Computed values

Calculations on lithium trifluoroberyllate (LiBeF<sub>3</sub>) in C2, No. 5 with r2SCAN meta-GGA yield a B<sub>0</sub> of 29 GPa.

With r2SCAN meta-GGA, we obtain for intermetallic Pd<sub>3</sub>Tl in Pm-3m, No. 221 a calculated band gap of 0.00 eV.

Calculations on MnB2O4 in Pc with r2SCAN+U yield a largest site-resolved magnetic moment of 4.14 Bohr magnetons, a magnetic polarization J of 0.00 T and a ferromagnetic stabilization energy relative to the lowest competing magnetic order of -14.5 meV per magnetic atom.

Calculations on intermetallic Mg<sub>2</sub>NiPt in I4/mmm, No. 139 with r2SCAN meta-GGA yield a net magnetization of 0.00 μ_B/atom.

Calculations on intermetallic Sc<sub>3</sub>Au<sub>4</sub>Al<sub>2</sub> in Amm2, No. 38 with r2SCAN meta-GGA yield a calculated density of 9.76 g/cm³, an E<sub>hull</sub> (compound itself excluded from the hull) of 19 meV per atom, a cohesive energy of 4.48 eV/atom and a D(E<sub>F</sub>) of 0.57 per eV per atom.

Calculations on the sodium gallium aluminum sulfide Na<sub>2</sub>GaAlS<sub>4</sub> in Pc, No. 7 with DFT (PBE) yield a volume of 23.8 A^3/atom.

With r2SCAN+rVV10, we obtain for silver thioantimonite (Ag<sub>3</sub>SbS<sub>3</sub>) in P6<sub>3</sub>, No. 173 a volume of 23.5 A^3/atom. When Ag3SbS3 (R3c) is measured, the volume is 21.94 Å³/atom (diffraction).

With DFT (PBE), we obtain for the sodium silver telluride NaAg<sub>3</sub>Te<sub>2</sub> in P2<sub>1</sub>, No. 4 a calculated density of 6.72 g/cm³, an E<sub>hull</sub> (compound itself excluded from the hull) of 38 meV per atom, a cohesive energy of 2.52 eV/atom and a D(E<sub>F</sub>) of 0.006 per eV per atom.

Calculations on the tungsten manganese iron germanide WMnFe<sub>3</sub>Ge<sub>2</sub> in R3m, No. 160 with DFT (PBE) yield a calculated density of 10.04 g/cm³, an E<sub>hull</sub> (compound itself excluded from the hull) of 34 meV per atom, a cohesive energy of 5.01 eV/atom and a D(E<sub>F</sub>) of 0.41 per eV per atom.

Calculations on iron oxyfluoride (FeOF) in P4/mbm, No. 127 with r2SCAN+U yield a volume of 13.8 A^3/atom.

With an optimally tuned hybrid (PBE-based), we obtain for zinc titanium nitride (ZnTiN<sub>2</sub>) in P3m1, No. 156 an optimally tuned short-range exact-exchange fraction of 13.0 % and a ⟨r²⟩ − ⟨r⟩² of the Wannier function used for tuning of 1.70 Å².

With an optimally tuned hybrid (PBE-based), we obtain for chalcopyrite copper aluminum disulfide an optimally tuned short-range exact-exchange fraction of 26.1 % and a ⟨r²⟩ − ⟨r⟩² of the Wannier function used for tuning of 2.91 Å².

Calculations on the vanadium tungsten aluminum carbide V<sub>3</sub>WAl<sub>2</sub>C<sub>2</sub> in P3m1, No. 156 with r2SCAN meta-GGA yield a volume of 12.2 A^3/atom.

Calculations on the bismuth tantalum selenide BiTaSe<sub>3</sub> in Pma2, No. 28 with DFT (PBE) yield an E<sub>form</sub> of -0.56 eV/atom.

Calculations on intermetallic CsPt<sub>3</sub>Tl in Cmcm, No. 63 with r2SCAN meta-GGA yield a volume of 28.6 A^3/atom.

Calculations on HgZr<sub>2</sub>O<sub>4</sub>F<sub>2</sub> in Imm2, No. 44 with r2SCANh yield a volume of 12.5 A^3/atom.